According to PBE0@PBE, Al4BSbAs4 [Imm2] has a calculated band gap of 2.30 eV.
At the DFT (PBE) level, the (001) wolframite-type ScTaO4 surface (slab thickness = 7.7 Å) shows a calculated band gap of 2.98 eV.
At the DFT (PBEsol) level, the (010) ordered In0.2Ga0.8As0.6Sb0.4 surface [Cm] (slab thickness = 8.4 Å) shows a calculated band gap of 0.82 eV.
According to DFT (PBEsol), the (0001) RuCo2 surface [P-3m1] (slab thickness = 12.2 Å) (remark: not the ground state) has a calculated band gap of 0.00 eV.
According to DFT (PBE), ordered Ba0.5Sr0.5ZrO3 [Cmmm] has a calculated band gap of 3.18 eV.
When BiSbSe2Te (alloy, R-3m) is measured, the band gap is 0.16 eV (300 K, onset of infrared transmittance). At the RPBE+D3 level, BiSbSe2Te [R3m] shows a calculated band gap of 0.54 eV.
According to WC, the (111) surface of simple cubic Ge [Pm-3m] (7.7 Å film) has a calculated band gap of 0.00 eV.
According to HSE06+D3(BJ), a sheet of Al2SeS [R3m] (4 layers) has a calculated band gap of 2.15 eV.
In the lab, bulk SiO2 (amorphous) shows a band gap of 9.3 eV (photoconductivity). At the HSE06@PBE level, the (101) α-cristobalite SiO2 surface [P41212] (slab thickness = 8.0 Å) shows a calculated band gap of 7.39 eV.
In the lab, bulk NbTe4 (P4/mcc) shows a band gap of 0 eV (metallic, no gap). According to HSE06 hybrid DFT, the (110) NbTe4 surface [P4/mcc] (slab thickness = 18.7 Å) has a calculated band gap of 0.00 eV.
According to HSE06@PBE, a sheet of Mo3Se2STe3 has a calculated band gap of 1.76 eV.
Experimentally, bulk InGaO3 (β-Ga2O3 type, C2/m) has a band gap of 3.3 eV (approximate). According to DFT (PBEsol), the (001) monoclinic InGaO3 surface [C2/m] (slab thickness = 11.8 Å) has a calculated band gap of 0.63 eV.
Experimentally, BaTiO3 (P4mm) has a band gap of 3.3 eV (perovskite, approximate). According to HSE06 hybrid DFT, tetragonal BaTiO3 has a calculated band gap of 3.29 eV.
Experimentally, YNbO4 (C2/c) has a band gap of 4.56 eV (monoclinic fergusonite, powder, 300 K, diffuse reflectance). According to DFT (PBEsol), M-YNbO4 has a calculated band gap of 3.56 eV.
At the DFT (PBEsol) level, the (110) PdPb4 surface [Ccce] (slab thickness = 8.8 Å) shows a calculated band gap of 0.00 eV.
At the LDA+SOC level, Ta2CSe [Imm2] shows a calculated band gap of 0.00 eV.